Calculated properties

crystal	space group	system	functional	result	experiment
triclinic MoCsF6	P-1	-	r²SCAN+U	volume 17.9 Å³/atom	-
monoclinic Na2Sr(OH)2S·6H2O	Cm	-	r²SCAN+rVV10	density 2.08 g/cm³; energy above competing phases 68 meV/atom; cohesive energy 3.65 eV/atom	-
BiPt2ScO8	C2/m	-	DFT (r2SCAN)	density 8.90 g/cm³; energy above competing phases 131 meV/atom; cohesive energy 4.69 eV/atom	-
C14 ScFe2	P63/mmc	-	DFT-PBE	largest atomic moment 1.71 μB; magnetisation 0.74 T; size of the spin polarisation at Fermi level 17 %; lead of parallel spins over the best other order 40 meV per magnetic atom	net moment 0.773 μB/atom (at 4 K, from magnetisation isotherms, on a powder)
Hf2(CN2)N2	P-3m1	-	r²SCAN+rVV10	density 8.27 g/cm³; cohesive energy 7.09 eV/atom	-
trigonal MnGeTe3	P-31m	-	DFT (r2SCAN)	density 5.61 g/cm³; energy above competing phases 2 meV/atom; cohesive energy 3.05 eV/atom; states at Fermi level 0.43 per eV per atom	-
K2CoO3	Cmcm	-	r²SCAN+U+rVV10	volume 17.6 Å³/atom	-
orthorhombic Fe2Zr3Ge3	Cmcm	-	DFT (r2SCAN)	largest atomic moment 2.40 μB; magnetisation 0.37 T; size of the spin polarisation at Fermi level 2 %; lead of parallel spins over the best other order 32 meV per magnetic atom	-
CaMgNiH4	P213	-	r²SCAN+rVV10	bulk modulus 52 GPa	-
Mn3Fe3Si2	I213	-	DFT-PBE	largest atomic moment 1.95 μB; magnetisation 1.49 T; size of the spin polarisation at Fermi level 9 %; lead of parallel spins over the best other order 101 meV per magnetic atom	-
tetragonal Os2SrSi2	I4/mmm	nonmagnetic calculation	DFT (r2SCAN)	energy of formation -0.53 eV/atom	-
monoclinic VCrI2Cl2	C2/c	-	r²SCAN+U+rVV10	spin polarisation of a current along its best direction 0.0 %; largest altermagnetic splitting 0.00 eV; mean altermagnetic splitting 0.000 eV; lead of the best altermagnetic order over the best other -0.7 meV per magnetic atom	-
monoclinic diboron trioxide	Cc	-	DFT (r2SCAN)	volume 11.7 Å³/atom	B2O3 (P3121): volume 9.05 Å³/atom (diffraction)
ScRhB	P-62m	-	DFT-PBE	volume 13.0 Å³/atom	-
triclinic Se3I2Br2	P-1	-	r²SCAN+rVV10	computed band gap 1.18 eV	-
rhombohedral Sn3Ag4Se5	R-3m	-	DFT-PBE	energy of formation -0.22 eV/atom	-
orthorhombic U2TlO6	Cmme	-	hybrid DFT (HSE06)	band gap by HSE06 2.83 eV	-
tetragonal ZrHf2GeO8	I-42m	-	evGW0	computed band gap 6.76 eV	-
tetragonal MoRh2O6	P4_2/mnm	-	DFT (r2SCAN)	density 6.85 g/cm³; energy above competing phases -13 meV/atom; cohesive energy 5.16 eV/atom	-
tetragonal VCs2F4	I4/mmm	-	DFT-PBEsol	net moment 0.00 μB/atom	-
Nb2SeI6	Cc	-	r²SCAN+rVV10	density 5.18 g/cm³; energy above competing phases 39 meV/atom; cohesive energy 3.39 eV/atom	-
orthorhombic Li5NBr2	Immm	-	DFT (r2SCAN)	shear modulus 18 GPa; Young's modulus 45 GPa	-
rock-salt manganous oxide	Fm-3m	-	r²SCAN+rVV10	largest atomic moment 4.16 μB; magnetisation 0.00 T; lead of parallel spins over the best other order -123.2 meV per magnetic atom	ordered moment 4.58 μB (for Mn)
tetragonal Zr2AsPSe2	P-4m2	-	DFT (r2SCAN)	shear modulus 46 GPa; Young's modulus 120 GPa	-
trigonal Y2Ca3Sb4	P-3m1	-	DFT (r2SCAN)	volume 34.4 Å³/atom	-
orthorhombic GaBe2PTe2	Imm2	nonmagnetic calculation	DFT (r2SCAN)	volume 21.8 Å³/atom	-
orthorhombic yttrium(III) fluoride	Cmcm	-	hybrid DFT (HSE06)	net moment 0.00 μB/atom	-
rhombohedral W2VC3	R-3m	-	DFT (r2SCAN)	largest atomic moment 0.64 μB; magnetisation 0.00 T; size of the spin polarisation at Fermi level 0.0 %; lead of parallel spins over the best other order 0.0 meV per magnetic atom	-
monoclinic Fe2SbF3	C2	-	r²SCAN+U	computed band gap 0.51 eV	-
hexagonal SnRuSc	P-62m	-	DFT (r2SCAN)	net moment 0.00 μB/atom	-
triclinic VTiO3N	P-1	nonmagnetic calculation	DFT (r2SCAN)	density 3.79 g/cm³; cohesive energy 6.15 eV/atom	-
monoclinic CdHg2Tl2Te4	Cc	-	r²SCAN+rVV10	shear modulus 12 GPa; Young's modulus 32 GPa	-